First-principles data

Within QSGW, GeCO4 in I-4, tetragonal is found to have a calculated E_gap of 9.34 eV.

AlCrLa2O6 in P4/mmm, tetragonal was studied in r2SCAN+rVV10 (remark: not the ground state), where its E_f equals -3.45 eV per atom.

Si3C2Sn in P3m1, trigonal (biaxial ε∥ = -0.75%, (0001) plane) was studied in r²SCAN, where its volume per atom equals 15.1 Å3/atom.

Pd2NiSn in P4/nmm was studied in GGA-PBEsol, where its volume per atom equals 14.6 Å3/atom.

Within r²SCAN, tungsten(VI) oxide (WO3) in P-421m, tetragonal (+3% shear, axes [110] and [001]) is found to have an average electron effective mass of 0.37 mₑ. In experiments on unstrained WO3 (P21/c), the electron mass is 0.9 m_e (298 K, approximate value).

Pd2Ta3 in I4/mmm, tetragonal (biaxial ε∥ = +1.5%, (100) plane) was studied in r²SCAN, where its lattice parameter c equals 15.72 angstrom, its density equals 14.88 g/cc, its average nearest-neighbor distance equals 2.747 angstrom, its d_min(Pd–first shell) equals 2.717 angstrom, its maximum distance from Pd to its first-shell neighbors equals 3.338 angstrom and its lattice strain perpendicular to the (100) planes equals -2.275 %.

Within GGA-PBEsol, Ag9NTe3 in Pm-3m, cubic is found to have an E_f of 0.30 eV per atom.

CrOs3 in Pmmn was studied in HSE, where its incompressibility equals 413 GPa.

Within PET-OMat-S (machine-learned potential), Al2Fe6N in P4/mmm, tetragonal (remark: without LO-TO splitting) is found to have a highest Γ-point phonon frequency of 555 cm^-1.

ScCoGeC in Pmc21 was studied in GGA-PBEsol, where its average DOS within approximately ±0.4 eV of the Fermi level equals 0.571 states/eV per atom.

Within r²SCAN, AlGa3N4 in P3m1, trigonal (+1.6% uniaxial strain parallel to [0001]) is found to have an average lateral strain of -0.289 %.

Within WC, CrPt5 in P4/mmm is found to have an average DOS within approximately ±0.2 eV of the Fermi level of 1.252 states/eV per atom, a spin polarization around the Fermi energy of 6.12 % and a largest atomic spin magnetic moment of 0.555 μ_B.

Within r2SCAN-L, Sc2TaCo in Imm2 (-1% biaxial strain in the (010) plane) is found to have a calculated E_gap of 0.00 eV.

Within PET-OMat-S (machine-learned potential), Li2IrCd in I4/mmm, tetragonal is found to have a volume per atom of 14.9 Å3/atom.

Within GGA-PBEsol, HfTiSn4Al6 in I-42m is found to have an average DOS within approximately ±0.4 eV of the Fermi level of 0.380 states/eV per atom.

Within TASK, P4SeO7 in P-1, triclinic (under an applied pressure of 8 GPa) is found to have an average electron effective mass of 0.73 mₑ.

Within GGA-PBEsol, MoPd2Cu in Fmmm (remark: doubtful: it relaxed to a cell whose proportions differ from the given one's by over 8%) is found to have an E_f of 0.02 eV per atom.

Within DFT-LDA, Co2Np in Fd-3m, cubic (under biaxial strain of +2.25% in the (001) plane, other dimensions fixed) is found to have an average DOS within approximately ±0.2 eV of the Fermi level of 2.017 states/eV per atom, a spin polarization around the Fermi energy of 54.89 % and a largest atomic spin magnetic moment of 2.154 μ_B. In experiments on unstrained Co2Np (Fd-3m), the ordered moment is 0.5 μB (powder, for Np, 5 K, polarized neutron diffraction at 60 kOe).

CuNpSbO in P4/nmm, tetragonal was studied in GGA-PBEsol, where its E_f equals -1.24 eV per atom.

Al3BN4 in Imm2, orthorhombic was studied in HSE, where its calculated E_gap equals 4.28 eV.

Within PET-OMat-S (machine-learned potential), Ti5Pt4Au in P4/mmm is found to have an incompressibility of 172 GPa.

Within HSE, Mn2Ag2NiO6 in R3, rhombohedral (under an applied pressure of 2 GPa) is found to have a unit-cell parameter a of 4.990 angstrom, a lattice parameter c of 17.36 angstrom, a density of 6.391 g/cc, an average nearest-neighbor distance of 2.019 angstrom, a d_min(O–first shell) of 1.891 angstrom and a maximum distance from O to its first-shell neighbors of 2.048 angstrom.

Within HSE, Ru3YB2 in P6/mmm, hexagonal (remark: doubtful: it includes the strain energy of another functional's geometry) is found to have an E_f of -0.59 eV per atom.

MgYCu2 in P63/mmc (at 10 GPa) was studied in r²SCAN, where its unit-cell parameter a equals 4.359 angstrom, its lattice parameter c equals 8.098 angstrom, its density equals 5.991 g/cc, its average nearest-neighbor distance equals 2.646 angstrom, its d_min(Mg–first shell) equals 2.617 angstrom and its maximum distance from Mg to its first-shell neighbors equals 2.617 angstrom.

Within GGA-PBEsol, YSc2In2N5 in R3m (+1% uniaxial strain along [0001]) is found to have a direction-averaged hole mass mh (harmonic mean) of 0.412 mₑ, a strain energy per atom of 1.167 meV per atom and a uniaxial stress (tension positive) of 3.220 GPa.

Zr2CrWN4 in C2/m was studied in GGA-PBEsol, where its calculated E_gap equals 0.00 eV.

corundum-type Ta2Mg4O9 (biaxial ε∥ = +2%, (11-20) plane) was studied in rev-vdW-DF2, where its calculated direct band gap equals 4.340 eV.

SnIn2Pd4Ca in R-3m, rhombohedral was studied in SOGGA, where its E_f equals -0.60 eV per atom.

YbKS2 in P63/mmc, hexagonal was studied in GGA-PBEsol (remark: 4f levels left out), where its G_VRH equals 31.33 GPa, its E_Hill equals 77.59 GPa, its C11 equals 98.24 GPa, its C12 equals 30.47 GPa and its C13 equals 25.54 GPa.

Within GGA-PBEsol, A15 Nb3Si (+2.4% uniaxial strain parallel to [001]) is found to have a volume per atom of 16.4 Å3/atom. Experimentally, unstrained Nb3Si (Pm-3m) has a volume of 18.79 Å³/atom (diffraction).

Within vdW-DF-cx, Zn2MgO3 in P-3m1, trigonal is found to have a calculated E_gap of 1.66 eV. When Zn2MgO3 (alloy, P63mc) is measured, the band gap is 3.99 eV (film, optical transmission).

Within PET-OMAD-S+D3(BJ) (machine-learned potential), wurtzite gallium(III) phosphide (under an applied pressure of 4 GPa) is found to have a volume per atom of 18.7 Å3/atom. As measured, GaP (F-43m) at ambient pressure has a volume of 20.24 Å³/atom (diffraction).